Simulation summary

HSE06 predicts that the (10$\bar{1}$1) facet of Li$_{6}$UO$_{6}$ (hexalithium uranate) (space group R$\bar{3}$m) (t$_{film}$ = 15.5 Å) has a calculated band gap of 4.13 eV.
rev-vdW-DF2 predicts that Se$_{8}$TeO$_{3}$ (space group C2) has a calculated band gap of 0.42 eV.
r2SCAN0 predicts that Zr$_{4}$Pt$_{4}$SnGeSi$_{2}$ (space group Pm) has a calculated band gap of 2.33 eV.
PBEsol gives Nb$_{2}$VGe$_{6}$ (space group C222) a calculated band gap of 0.00 eV.
WC predicts that the (0001) facet of Mg$_{2}$Ga (space group P6$_{3}$/mmc) (t$_{film}$ = 14.4 Å) has a calculated band gap of 0.00 eV.
HSE06 predicts that the (10-10) surface of Ca2Zn3Al (space group P63/mmc) (14.5 Å film) has a calculated band gap of 0.00 eV.
PBEsol+DMFT predicts that Pd$_{5}$Cd (space group C2/m) has a calculated band gap of 0.00 eV.
HSE06 predicts that the (0001) facet of InAu$_{3}$Sn$_{3}$ (space group R$\bar{3}$) (t$_{film}$ = 11.9 Å) has a calculated band gap of 0.00 eV.
WC predicts that BaLaZn$_{2}$Si$_{2}$ (space group P$\bar{3}$m1) has a calculated band gap of 0.00 eV.
r2SCAN gives the (100) facet of RuCoNi (space group I4mm) (t$_{film}$ = 10.2 Å) a calculated band gap of 0.00 eV.
HISS gives the (110) facet of AgAlO$_{2}$ (silver aluminate) (space group I$\bar{4}$2d) (t$_{film}$ = 10.5 Å) a calculated band gap of 3.24 eV. Experiment gives bulk AgAlO2 (Pna21) a band gap of 2.83 eV.
PBEsol+DMFT predicts that CrMoPt$_{2}$Ni$_{12}$ (space group Cmmm) has a calculated band gap of 0.00 eV.
HSEsol+SOC gives the (110) facet of BaInP (space group P4/nmm) (t$_{film}$ = 9.6 Å) a calculated band gap of 0.00 eV.
HSE06 predicts that the (10$\bar{1}$0) facet of Ta$_{2}$RuN$_{3}$ (space group P$\bar{6}$2m) (t$_{film}$ = 13.3 Å) has a calculated band gap of 0.00 eV.
HSE03 gives Cu$_{8}$In (space group I4/mmm) a calculated band gap of 0.00 eV.
HISS predicts that the (010) facet of URuB$_{4}$ (space group Cmmm) (t$_{film}$ = 4.7 Å) has a calculated band gap of 0.00 eV.